DFT results

crystal & symmetry & case & experimental value & method & remark & result \\
\hline
trigonal ZrSnTe$_4$ & P-3m1 & -0.5% biaxial strain in the (0001) plane & - & r2SCAN+D3(BJ) & - & density of states within about 0.2 eV of the Fermi level 0.251 states/eV per atom; energy relative to the unstrained cell 0.429 meV/atom; mean in-plane stress, positive in tension -0.429 GPa \\
monoclinic TaWMo$_6$ & Pm & +1% biaxial strain in the (001) plane & - & TPSS & - & density of states within about 0.2 eV of the Fermi level 0.539 states/eV per atom \\
rhombohedral TaSi$_4$C$_5$ & R3m & - & - & PBE & - & density of states within about 0.2 eV of the Fermi level 0.244 states/eV per atom \\
layered LCO & - & - & volume = 8.04 Å³/atom (298 K, diffraction) & LDA & - & volume 7.6 Å³/atom \\
orthorhombic GaSc$_5$N$_6$ & Amm2 & - & - & r2SCAN & - & hole mass (harmonic mean over directions) 0.382 m_e \\
trigonal Ti$_2$Mo$_3$Ni & P3m1 & at 2.5 GPa & - & PBEsol & - & change in volume -1.233 % \\
chalcopyrite ZnSiAs$_2$ & - & - & band gap = 1.7 eV (chalcopyrite, 298 K) & HSE06@PBE & - & calculated band gap 1.76 eV \\
WMoO$_6$ & - & atomically thin sheet, +0.8% biaxial strain in its plane & - & PBEsol & - & mean distance to the nearest neighbour 1.807 Å; height between the outermost atoms 6.303 Å; shortest distance from W to its first shell of neighbours 1.698 Å; longest distance from W to its first shell of neighbours 1.947 Å \\
Cd3HgS2Se2 & Pmm2 & +0.75% biaxial strain in the (100) plane & - & PBE+D3(BJ) & - & calculated smallest direct gap 0.306 eV \\
rhombohedral InGaSeTe & R3m & -2.4% biaxial strain in the (0001) plane & - & RPBE+D3 & - & energy relative to the unstrained cell 9.461 meV/atom; mean in-plane stress, positive in tension -2.055 GPa \\
orthorhombic W$_3$MoS$_8$ & Imm2 & -2% uniaxial strain along [100] & - & GFN1-xTB (tight binding) & doubtful & electron effective mass 1.20 m_e \\
orthorhombic GeMoS$_4$ & Imma & - & - & PBEsol & - & volume 19.4 Å³/atom \\
cubic CuIn$_4$GaS$_8$ & F-43m & -2% biaxial strain in the (111) plane & - & rev-vdW-DF2 & - & density of states within about 0.4 eV of the Fermi level 0.074 states/eV per atom \\
orthorhombic KInOSe & Pmm2 & +2.4% uniaxial strain along [100], other dimensions held & - & MACE-MPA-0 (machine-learned potential) & - & energy relative to the unstrained cell 3.131 meV/atom; uniaxial stress, positive in tension 1.587 GPa \\
hexagonal CaMg$_{14}$Ta & P-6m2 & - & - & PBEsol & without LO-TO splitting & highest zone-center phonon 278 cm-1 \\
monoclinic Ti$_2$SiGe$_3$ & C2 & -0.5% uniaxial strain along [001] & - & PBEsol & - & calculated band gap 0.00 eV \\
rutile SnO2 & P42/mnm & +1.2% shear strain between [100] and [001] & unstrained SnO2 (P42/mnm): band gap = 3.6 eV (300 K, optical) & HSE06@PBE & - & calculated smallest direct gap 2.722 eV \\
monoclinic Zn$_2$InAl$_3$O$_8$ & Cm & -1.5% biaxial strain in the (100) plane & - & MACE-MPA-0 (machine-learned potential) & - & energy relative to the unstrained cell 5.171 meV/atom; mean in-plane stress, positive in tension -5.258 GPa \\
monoclinic Sc$_2$GeSiO$_7$ & Cm & - & - & mBJ & - & calculated band gap 5.77 eV \\
trigonal Cu$_2$ClBr & P3m1 & - & - & PET-OMat-S (machine-learned potential) & - & volume 21.4 Å³/atom \\
hexagonal HfMoN$_2$ & P-6m2 & +2.25% shear strain between [11-20] and [0001] & - & PBEsol & - & mean distance to the nearest neighbour 2.171 Å; shortest distance from Hf to its first shell of neighbours 2.266 Å; longest distance from Hf to its first shell of neighbours 2.319 Å \\
HfSiO4 & Cmmm & +2.4% biaxial strain in the (100) plane & unstrained HfSiO4 (amorphous): band gap = 6.0 eV & GW (G0W0@PBE) & - & calculated band gap 3.72 eV \\
SnSi2 & I41/amd & - & - & PBE & doubtful & density of states within about 0.2 eV of the Fermi level 0.328 states/eV per atom \\
trigonal CdHgTe$_2$ & P3m1 & at 4 GPa & - & MACE-MPA-0+D3(BJ) (machine-learned potential) & - & volume 32.4 Å³/atom \\
monoclinic Li$_2$TaNbO$_6$ & C2 & +1.5% uniaxial strain along [010] & - & PBE & - & volume 12.7 Å³/atom \\
tetragonal HfS$_2$ & I-42d & - & - & LDA & - & shear modulus (Hill average) 8.57 GPa; Young's modulus (Hill average) 22.57 GPa; energy relative to the octahedral (1T) structure 451.0 meV/atom; Poisson's ratio (Hill average) 0.317; longitudinal speed of sound in a polycrystal 2.456 km/s \\
NbN & P63mc & - & NbN (Fm-3m): volume = 10.50 Å³/atom (diffraction) & optB86b-vdW & - & volume 13.3 Å³/atom \\
Sb$_4$Se$_3$Te$_3$ & - & atomically thin sheet, +1.5% biaxial strain in its plane & - & r2SCAN & doubtful & ionization potential 5.18 eV \\
TiNbRu2 & Pmma & - & - & PBE+D2 & - & density of states within about 0.2 eV of the Fermi level 0.661 states/eV per atom \\
monoclinic MgSnSi$_2$O$_7$ & C2 & on the lattice of CdSnSi2O7 & - & PBE & - & mean distance to the nearest neighbour 1.738 Å; mean distance from the Mg site to its 4 nearest neighbours 2.153 Å \\
AlCaLiAs2 & Pmmm, No. 47 & - & - & PET-OMat-S (machine-learned potential) & without LO-TO splitting & highest zone-center phonon 377 cm-1 \\
trigonal InGa$_3$As$_4$ & P3m1 & - & - & r2SCAN & - & elastic Debye temperature 313.4 K \\